DFT results

## hexagonal Hf1 Mo1 Si1 (P-62m)
r2SCAN results
heat of formation: -0.66 eV per atom

## rhombohedral Co4 Ga3 Zn1 (11-20) surface (R-3m), 6.0 Å thick
HSE06 results
remark: doubtful: the cells may be in different spin or electronic states, so their differences needn't come from the stated change
D(E) averaged from about 0.2 eV below to about 0.2 eV above EF: 0.235 states/eV per atom

## monoclinic Cd8 Lu1 S9 (Cm), closely spaced impurity pair
PBEsol results
remark: doubtful
defect–defect interaction energy (negative if attractive): 0.398 eV

## tetragonal Cr1 Ga2 Pt9 (P4/mmm), Si_{Ga} center, substitution level 1/8
r2SCAN results
unit-cell edge length a: 3.901 Å
unit cell dimension c: 11.76 Å
mean dopant-site bond length (CN = 12): 2.769 Å
atomic volume change ΔΩ/Ω0: 0.160 %

## trigonal F6 Nb1 Zn1 (P312), H_{i}^{0} center, 24-atom simulation cell, with respect to the elemental phases
PBEsol results
defect formation enthalpy ΔHf: 0.40 eV

## triclinic Hf5 N5 Sc1 (P-1), V_{Hf}^{0} center (site 3 of 3), periodic cell with 33 atoms
r²SCAN+SOC results
D(E) averaged from about 0.4 eV below to about 0.4 eV above EF: 0.296 states/eV per atom

## γ-dinickel orthosilicate
LDA+U results
largest atomic spin magnetic moment: 1.692 μ_B
experiment: Ni2SiO4 (Pnma): ordered moment = 2.03 μB (for Ni, 2 K, neutron powder diffraction)

## chalcopyrite cadmium germanium diphosphide
r²SCAN+rVV10 results
computed largest gap near EF: 1.304 eV
computed energy gap between occupied and unoccupied states: 1.304 eV
experiment: band gap = 1.7 eV (single crystal, absorption edge and electroreflectance)

## monoclinic Fe3 Ni1 Pt2 (C2/m)
r2SCAN results
D(E) averaged from about 0.2 eV below to about 0.2 eV above EF: 0.574 states/eV per atom
spin polarisation near the Fermi level: -48.16 %
largest atomic spin magnetic moment: 3.180 μ_B

## tetragonal Cu1 Nb1 Ru1 (I4mm)
SevenNet-l3i5 (machine-learned potential) results
heat of formation: -0.21 eV per atom

## monoclinic Ca1 Sc2 Zn9 (C2/m), V_{Zn}^{0} center (site 1 of 4), 36-atom simulation cell, with respect to the elemental phases
vdW-DF2 results
remark: doubtful: it includes the strain energy of another functional's geometry
defect formation enthalpy ΔHf: 0.54 eV

## cubic In1 Pd1 (001) surface (P213), 5.2 Å thick
LDA results
electron work function: 4.54 eV

## tetragonal lithium selenoindate (I41/amd), Cl_{Se} center, substitution level 1/16
PBEsol results
substitutional energy: -1.15 eV

## hexagonal Ru5 Ta1 (10-10) surface (P-62m), 8.2 Å thick
r2SCAN results
D(E) averaged from about 0.2 eV below to about 0.2 eV above EF: 1.228 states/eV per atom

## monoclinic Mg1 Pt2 Sn3 Sr2 (Cm)
PBEsol results
D(E) averaged from about 0.4 eV below to about 0.4 eV above EF: 0.381 states/eV per atom

## tetragonal ordered In0.25Ga0.75N (100) surface (I-42m), 9.3 Å thick
HISS results
remark: doubtful: it includes the strain energy of another functional's geometry
surface energy σ: 2.54 J m-2